- PbVI4 (C2/m, #12): HSE06 computed direct band gap 2.93 eV, computed band gap in the presence of spin-orbit coupling 2.49 eV
- ordered Hf0.75Ti0.25O2 (I-42m, #121): HSE06 computed direct band gap 5.32 eV, computed band gap in the presence of spin-orbit coupling 5.15 eV, computed minimum direct band gap with spin-orbit coupling 5.32 eV
- LiAm3TaO6 (R-3c): HSE06 computed direct band gap 1.45 eV
- Pb3Se2At2 (C2/m): HSE06 computed direct band gap 1.55 eV, computed band gap in the presence of spin-orbit coupling 0.76 eV, computed minimum direct band gap with spin-orbit coupling 0.82 eV
- K2Fe2Br7 (P-1, #2): HSE06 computed direct band gap 2.72 eV
- KGaSiO4 (P31c, #159): HSE06 computed direct band gap 5.85 eV, computed band gap in the presence of spin-orbit coupling 5.84 eV
- monoclinic thallium perrhenate: r²SCAN computed direct band gap 3.55 eV, computed band gap in the presence of spin-orbit coupling 3.46 eV
- C10H13N3O7 (P21, #4): r2SCAN+rVV10 computed direct band gap 2.62 eV
- Cs3Cu2Cl7 (Ccce, #68): HSE06 computed direct band gap 2.60 eV
- Na4CdZnSi4O12 (C2, #5): HSE06 computed direct band gap 5.40 eV, computed band gap in the presence of spin-orbit coupling 5.23 eV
- RbBiMnTe3 (P21/m, #11): HSE06 computed direct band gap 2.11 eV, computed band gap in the presence of spin-orbit coupling 1.29 eV
- Li3Sm3ZrSe8 (R-3m, #166): HSE06 (remark: 4f levels left out) computed direct band gap 1.78 eV
- FrTaN2 (I-42d, #122): HSE06 computed direct band gap 3.13 eV, computed band gap in the presence of spin-orbit coupling 3.06 eV, computed minimum direct band gap with spin-orbit coupling 3.06 eV
- LiBH2 (Cm, #8): HSE06 computed direct band gap 3.75 eV, computed band gap in the presence of spin-orbit coupling 3.43 eV
- Tl2CdU2Se6 (C2/m): HSE06 computed direct band gap 2.08 eV
- hilgardite-4M (Ca2B5O9Cl·H2O): HSE06 computed direct band gap 7.30 eV, computed band gap in the presence of spin-orbit coupling 7.21 eV
- Rb2Na2BaF7 (C2/m, #12): HSE06 computed direct band gap 1.39 eV
- BaCdP4O12 (P21/c): r²SCAN computed direct band gap 5.41 eV
- C8H16N2O4 (P21, #4): HSE06 computed direct band gap 6.35 eV, computed band gap in the presence of spin-orbit coupling 6.20 eV
- SnIrS (P21/c, #14): GW (G₀W₀@r2SCAN) computed direct band gap 1.23 eV, spectral weight of the quasiparticle peak at the VBM 0.76, quasiparticle renormalization factor Z at the CBM 0.76, computed band gap in the presence of spin-orbit coupling 0.57 eV, computed minimum direct band gap with spin-orbit coupling 1.09 eV
- PrMnO3 (Pnma): HSE06 (remark: 4f levels left out) computed direct band gap 1.35 eV; vs observed: band gap 1.0 eV (perovskite, 30 K, pump-probe reflectance action spectrum)
- Mg4NF5 (C2/m, #12): r²SCAN computed direct band gap 2.71 eV
- Al4VO7 (Cmcm): HSE06 computed direct band gap 2.61 eV
- HgRuCl6 (C2/m, #12): HSE06 computed direct band gap 2.15 eV